{"formula": "monoclinic RhPtCa2Si2", "sg": "P2_1/m, #11", "xc": "r2SCAN meta-GGA", "cell volume per atom [A^3/atom]": 19.8}
{"formula": "AlTa2C MAX phase", "xc": "r2SCAN meta-GGA", "cell volume per atom [A^3/atom]": 14.3}
{"formula": "monoclinic Pt4Nb3HfGe4", "sg": "Pm, #6", "xc": "MACE-MPA-0 (machine-learned potential)", "cell volume per atom [A^3/atom]": 16.2}
{"formula": "orthorhombic Ni5Co2Mn", "sg": "Fmm2, #42", "xc": "GGA-PBEsol", "cell volume per atom [A^3/atom]": 10.6}
{"formula": "orthorhombic IrBaAs2", "sg": "Cmcm, #63", "xc": "GGA-PBEsol", "cell volume per atom [A^3/atom]": 22.2}
{"formula": "orthorhombic Ga2CuAgSe4", "sg": "Amm2, #38", "xc": "GGA-PBEsol", "cell volume per atom [A^3/atom]": 22.9}
{"formula": "Ta3NbV", "sg": "C2/m", "xc": "PET-OMat-S (machine-learned potential)", "cell volume per atom [A^3/atom]": 17.4}
{"formula": "monoclinic PdBaO3", "sg": "C2/m, #12", "xc": "r2SCAN+D3(BJ)", "cell volume per atom [A^3/atom]": 14.7}
{"formula": "orthorhombic Ru3Cr", "sg": "Imm2, #44", "xc": "GGA-PBEsol", "cell volume per atom [A^3/atom]": 12.9}
{"formula": "tetragonal In10Li2PrLa", "sg": "I4/mmm, #139", "xc": "GGA-PBEsol", "cell volume per atom [A^3/atom]": 24.1}
{"formula": "monoclinic SrCF", "sg": "C2/m, #12", "xc": "HSE06 hybrid DFT", "cell volume per atom [A^3/atom]": 17.8}
{"formula": "CaMgTi4O8", "sg": "Amm2", "xc": "GGA-PBEsol", "cell volume per atom [A^3/atom]": 10.1}
{"formula": "Ti2FeRuAl4", "sg": "P-4m2", "xc": "MACE-MPA-0+D3(BJ) (machine-learned potential)", "cell volume per atom [A^3/atom]": 13.8}
{"formula": "monoclinic CuSrGe2", "sg": "P2_1/m, #11", "xc": "r2SCAN meta-GGA", "cell volume per atom [A^3/atom]": 20.7}
{"formula": "tetragonal AlAgMg2Se4", "sg": "I-42m, #121", "xc": "GGA-PBEsol", "cell volume per atom [A^3/atom]": 25.1}
{"formula": "tetragonal Ag5Hg4", "sg": "I4/mmm, #139", "xc": "GGA-PBEsol", "cell volume per atom [A^3/atom]": 18.7}
{"formula": "monoclinic Co2WMnTi8", "sg": "C2/m, #12", "xc": "MACE-MPA-0 (machine-learned potential)", "cell volume per atom [A^3/atom]": 14.8}
{"formula": "monoclinic Ir2I5Br", "sg": "Cm, #8", "xc": "r2SCAN+rVV10", "cell volume per atom [A^3/atom]": 31.8}
{"formula": "hexagonal PtTe", "sg": "P6_3/mmc, #194", "xc": "r2SCAN meta-GGA", "cell volume per atom [A^3/atom]": 21.9, "expt.": "volume = 19.93 Å³/atom (diffraction)"}
{"formula": "orthorhombic HfLiScSe4", "sg": "Imma, #74", "xc": "PET-MAD-S 1.6 (machine-learned potential)", "cell volume per atom [A^3/atom]": 24.1}
{"formula": "monoclinic Mo2TiZrC4", "sg": "C2/m, #12", "xc": "r2SCAN meta-GGA", "cell volume per atom [A^3/atom]": 10.9}
{"formula": "trigonal Ag3Sc3TeSe5", "sg": "P31m, #157", "xc": "PET-MAD-S 1.6+D3(BJ) (machine-learned potential)", "cell volume per atom [A^3/atom]": 22.2}
{"formula": "BeHg3Te2S2", "sg": "Amm2", "xc": "PET-OMat-S (machine-learned potential)", "cell volume per atom [A^3/atom]": 28.0}
{"formula": "monoclinic AuCu3Ag2I8", "sg": "C2, #5", "xc": "r2SCAN meta-GGA", "cell volume per atom [A^3/atom]": 33.3}
{"formula": "orthorhombic MgSrCl4", "sg": "Cmmm, #65", "xc": "r2SCAN meta-GGA", "cell volume per atom [A^3/atom]": 27.3}
{"formula": "BaInTaO5", "sg": "C2/c", "xc": "HSE06 hybrid DFT", "cell volume per atom [A^3/atom]": 15.7}
{"formula": "rhombohedral CuAg6", "sg": "R-3m, #166", "xc": "EAM (force field)", "cell volume per atom [A^3/atom]": 16.4}
{"formula": "orthorhombic WCrB8", "sg": "Pmmm, #47", "xc": "GGA-PBEsol", "cell volume per atom [A^3/atom]": 7.9}
{"formula": "monoclinic HfY2As3", "sg": "C2/m, #12", "xc": "BEEF-vdW", "cell volume per atom [A^3/atom]": 22.9}
{"formula": "LaRuSbO6", "sg": "P312", "xc": "MACE-MPA-0 (machine-learned potential)", "cell volume per atom [A^3/atom]": 14.1}
{"formula": "monoclinic Nb2TaSc3C6", "sg": "C2/m, #12", "xc": "GGA-PBEsol", "cell volume per atom [A^3/atom]": 11.5}
{"formula": "orthorhombic TiHfGe2O8", "sg": "Imm2, #44", "xc": "r2SCAN meta-GGA", "cell volume per atom [A^3/atom]": 10.4}